Simulation summary

Compound; Symmetry; Case; Functional; Remark; Result; experimental value
Y2AlSi2; Immm; +1% equibiaxial strain in (001); LDA; -; "DOS within ~0.2 eV of EF 0.507 states/eV per atom; ΔE vs. the undeformed cell 2.218 meV per atom; average in-plane stress (σxx + σyy)/2 (tensile > 0) 1.827 GPa"; -
SrIn5; P6/mmm; -; r2SCAN; -; c-axis resistivity–mean free path product 20.14 10⁻¹⁶ Ω m²; -
TaPt2S3TeSe2; Cm; -; r2SCAN+D3(BJ); -; "average distance from Se to its 3 nearest neighbors 2.587 Å; average distance from Te to its 3 nearest neighbors 2.670 Å"; -
La2Zn3; P-3m1; -; r2SCAN; -; volume 23 A^3/atom; -
ReB3; R-3m; -; PBEsol; -; electron-phonon resistivity at 300 K 48 uOhm cm; -
Ti4Ta4SiGe3; Amm2; +2.4% biaxial strain in the (100) plane; rev-vdW-DF2; -; "DOS within ~0.4 eV of EF 0.644 states/eV per atom; ΔE vs. the undeformed cell 20.74 meV per atom; average in-plane stress (σxx + σyy)/2 (tensile > 0) 7.732 GPa"; -
Ga3InAsSb2P; Pm; -; HSE06; -; heat of formation -0.3 eV atom⁻¹; -
GeSe2; P63mc; -; r2SCAN+rVV10; -; calculated bandgap energy 0.0 eV; GeSe2 (amorphous): optical gap = 2.2 eV (optical absorption)
SnNb2O6; C2/c; -3% biaxial strain in the (001) plane; PBEsol; -; calculated bandgap energy 1.6 eV; unstrained SnNb2O6 (C2/c): optical gap = 2.3 eV (powder, diffuse reflectance)
Zr4CN; I-4m2; -; WC; doubtful: it includes the strain energy of another functional's geometry; heat of formation -1.1 eV atom⁻¹; -
Ga4AlP4As; Imm2; +1.6% biaxial strain in the (010) plane, other dimensions held; r2SCAN; -; calculated bandgap energy 1.7 eV; -
PbSnSSe; P2/m; +0.8% biaxial strain in the (010) plane; r2SCAN+rVV10+SOC; -; volume 27 A^3/atom; -
SnSi3Ge6; Cm; at 2 GPa; LDA; -; calculated direct band gap 0.490 eV; -
Rb4SeTe; R-3m; -; HSE06; -; incompressibility 13 GPa; -
3R-AgInO2; -; +2% strain along [11-20], no Poisson relaxation; MACE-MPA-0 (machine-learned potential); -; "ΔE vs. the undeformed cell 2.529 meV per atom; tension-positive uniaxial stress 2.566 GPa"; -
ZrCl4; I-42m; 4 GPa; HSE06+D3; -; softest optical mode frequency at q = 0 (negative if unstable) 89.87 1/cm; -
Pb2GeSiS8; C2/m; -; SCAN+rVV10; doubtful: it includes the strain energy of another functional's geometry; heat of formation -0.1 eV atom⁻¹; -
Cu2InAlSeS3; P1; -; PET-OMAD-S+D3(BJ) (machine-learned potential); -; "G_Hill 25.53 GPa; Young's modulus (Voigt–Reuss–Hill average) 69.43 GPa; ν_VRH 0.360; polycrystalline longitudinal elastic wave velocity vl 4.968 km s⁻¹; shear sound speed (polycrystalline) 2.325 km s⁻¹; Debye temperature ΘD from the average sound velocity 289.4 K"; -
Ag2Sc4BiAsSe4; C222; -; r2SCAN+rVV10+SOC; -; heat of formation -1.0 eV atom⁻¹; -
Mo2Ru4AgAl; R-3m; -; r2SCAN; -; DOS within ~0.2 eV of EF 0.301 states/eV per atom; -
ZrNb3C3; R3m; at 3 GPa; PBEsol; -; softest optical mode frequency at q = 0 (negative if unstable) 75.32 1/cm; -
CuAu-type CuInSe2; -; -; PBEsol; -; "G_Hill 22.35 GPa; Young's modulus (Voigt–Reuss–Hill average) 60.00 GPa; C11 101.2 GPa; C12 35.53 GPa; C13 54.23 GPa; C33 81.08 GPa"; "CuInSe2 (I-42d): shear modulus = 21.81 GPa (polycrystal, 295 K, from pulse-echo speeds of sound); CuInSe2 (chalcopyrite, I-42d): Young's modulus = 68.8 GPa (ultrasound)"
Ga2AlN3; P3m1; 10 GPa; PBEsol; -; volume 11 A^3/atom; -
AuInTe2; P1; -; rVV10; doubtful: the gap is so narrow that the bands may be inverted; directionally averaged hole effective mass (harmonic mean) 0.492 mₑ; -
AlB2P2As; I-4m2; +1.5% equibiaxial strain in (100); PBEsol+D3(BJ)+SOC; -; calculated direct band gap 0.559 eV; -
Sn2OFBr; Cmme; -; r2SCAN; -; electron band mass 0.33 mₑ; -
delta-AuSn; -; +0.5% uniaxial deformation along [11-20]; SOGGA; "doubtful: the k-mesh, or the interpolation on it, may be too coarse; without LO-TO splitting"; highest optical phonon frequency at Γ 169 1/cm; -
Mg4LiAg2; R-3m; -; rev-vdW-DF2; doubtful: it includes the strain energy of another functional's geometry; heat of formation -0.2 eV atom⁻¹; -
Zr2TaC3; P-3m1; -; PET-OMat-S (machine-learned potential); without LO-TO splitting; highest optical phonon frequency at Γ 630 1/cm; -
GaRh3; I4/mmm; -; LDA; -; "DOS within ~0.2 eV of EF 0.816 states/eV per atom; mean magnitude of the group velocity on the Fermi surface 2.274 10⁵ m/s"; -
CaZn2In; Fm-3m; -; PET-OMAD-S (machine-learned potential); -; volume 20 A^3/atom; -
WRu2Ni; P4/mmm; -; PET-OMat-S (machine-learned potential); -; softest optical mode frequency at q = 0 (negative if unstable) 104.6 1/cm; -